Q: What does r²SCAN give for tetragonal ordered BaAu3Si0.5Ge0.5 (P4mm) (at 4 GPa)?
A: The lattice parameter a is 6.349 Å, the c is 5.461 Å, the ρ_calc is 11.75 g/cm3, the mean NN distance is 2.635 Å, the distance from silicon to the closest atom in its first coordination shell is 2.418 Å and the d_max from Si to its first coordination shell is 2.481 Å.

Task: estimate the r²SCAN result for orthorhombic CaPb2Te3 (Immm) (-1% uniaxial strain along [010]).
Answer: lattice parameter a 4.595 Å, lattice parameter b 6.428 Å, c 13.82 Å, ρ_calc 6.810 g/cm3, mean NN distance 3.214 Å and distance from calcium to the closest atom in its first coordination shell 3.214 Å

Q: What does r²SCAN give for tetragonal NiCu6Zn (P4/mmm) (+1.5% biaxial strain in the (001) plane)?
A: The lattice parameter a is 5.162 Å, the c is 3.493 Å, the ρ_calc is 9.018 g/cm3, the mean NN distance is 2.515 Å, the distance from nickel to the closest atom in its first coordination shell is 2.503 Å and the d_max from Ni to its first coordination shell is 2.581 Å.

Q: What does r²SCAN give for V4AlB5 (Amm2)?
A: The lattice parameter a is 2.955 Å, the lattice parameter b is 3.017 Å, the c is 21.31 Å, the ρ_calc is 4.979 g/cm3, the mean NN distance is 2.031 Å and the distance from vanadium to the closest atom in its first coordination shell is 2.166 Å.

Task: estimate the r²SCAN result for monoclinic ordered Mg0.5Zn0.5S0.5Se0.5 (P2/m) (at 9 GPa).
Answer: lattice parameter a 6.256 Å, lattice parameter b 3.607 Å, c 6.263 Å, ρ_calc 5.005 g/cm3, mean NN distance 2.531 Å and distance from selenium to the closest atom in its first coordination shell 2.581 Å

Q: What does r²SCAN give for hexagonal LaCuPb (P6_3mc)?
A: The lattice parameter a is 4.698 Å, the c is 7.989 Å, the ρ_calc is 8.909 g/cm3, the mean NN distance is 2.894 Å, the distance from copper to the closest atom in its first coordination shell is 2.775 Å and the d_max from Cu to its first coordination shell is 3.410 Å.

Q: What does r²SCAN+D3(BJ) give for rhombohedral Nb2CSe2 (R-3m) (-2% biaxial strain in the (0001) plane)?
A: The lattice parameter a is 3.254 Å, the c is 27.51 Å, the ρ_calc is 7.025 g/cm3, the mean NN distance is 2.373 Å, the distance from selenium to the closest atom in its first coordination shell is 2.607 Å and the d_max from Se to its first coordination shell is 2.607 Å.

Q: What does HSE give for orthorhombic La3TiO4Cl5 (Pnma) (-1% biaxial strain in the (100) plane)?
A: The lattice parameter a is 17.04 Å, the lattice parameter b is 4.015 Å, the c is 14.61 Å, the ρ_calc is 4.690 g/cm3, the mean NN distance is 2.416 Å and the distance from lanthanum to the closest atom in its first coordination shell is 2.253 Å.
Measurements on La3TiO4Cl5 (Pnma) find a = 16.76, b = 4.099, c = 14.634 Å (single crystal, single-crystal structure determination, on the paper's own axes).

Task: estimate the r²SCAN result for tetragonal La2NBi (P4/nmm).
Answer: lattice parameter a 4.828 Å, c 9.550 Å, ρ_calc 7.471 g/cm3 and mean NN distance 2.629 Å
As measured, La2NBi (P4/nmm) has a = 4.806, c = 9.483 Å.

Q: What does GGA-PBEsol give for hexagonal NiCo6Ge (P-6m2) (+1.5% biaxial strain in the (0001) plane)?
A: The lattice parameter a is 5.034 Å, the c is 3.972 Å, the ρ_calc is 9.239 g/cm3, the mean NN distance is 2.458 Å, the distance from cobalt to the closest atom in its first coordination shell is 2.455 Å and the d_max from Co to its first coordination shell is 2.553 Å.

Q: What does r²SCAN give for Hf2TiCrN4 (Cmmm) (remark: doubtful)?
A: The lattice parameter a is 6.208 Å, the lattice parameter b is 8.750 Å, the c is 3.119 Å, the ρ_calc is 10.05 g/cm3 and the mean NN distance is 2.174 Å.

Q: What does HSE give for Li2Ba2BiSb (Imma) (-2% biaxial strain in the (001) plane)?
A: The lattice parameter a is 6.910 Å, the lattice parameter b is 6.909 Å, the c is 15.57 Å, the ρ_calc is 5.533 g/cm3, the mean NN distance is 3.106 Å and the distance from bismuth to the closest atom in its first coordination shell is 2.965 Å.

Q: What does r²SCAN give for tetragonal ordered Ba0.375Sr0.625TiO3 (P4/mmm) (+1.5% biaxial strain in the (110) plane)?
A: The lattice parameter a is 7.920 Å, the c is 8.008 Å, the ρ_calc is 5.347 g/cm3, the mean NN distance is 2.117 Å, the distance from strontium to the closest atom in its first coordination shell is 2.736 Å and the d_max from Sr to its first coordination shell is 2.863 Å.

Q: What does r²SCAN give for orthorhombic In2GaP3 (Immm)?
A: The lattice parameter a is 3.791 Å, the lattice parameter b is 5.391 Å, the c is 11.42 Å, the ρ_calc is 5.582 g/cm3 and the mean NN distance is 2.646 Å.

Q: What does r²SCAN give for hexagonal LaB4C4 (P-6m2) (+2.4% biaxial strain in the (0001) plane)?
A: The lattice parameter a is 5.525 Å, the c is 4.614 Å, the ρ_calc is 3.134 g/cm3, the mean NN distance is 1.719 Å, the distance from carbon to the closest atom in its first coordination shell is 1.567 Å and the d_max from C to its first coordination shell is 1.606 Å.

Task: estimate the r²SCAN result for monoclinic Ca2NiN2 (C2/m) (+0.5% uniaxial strain along [010]).
Answer: lattice parameter a 10.69 Å, lattice parameter b 4.940 Å, c 6.777 Å, ρ_calc 3.678 g/cm3, mean NN distance 2.042 Å and distance from nickel to the closest atom in its first coordination shell 1.819 Å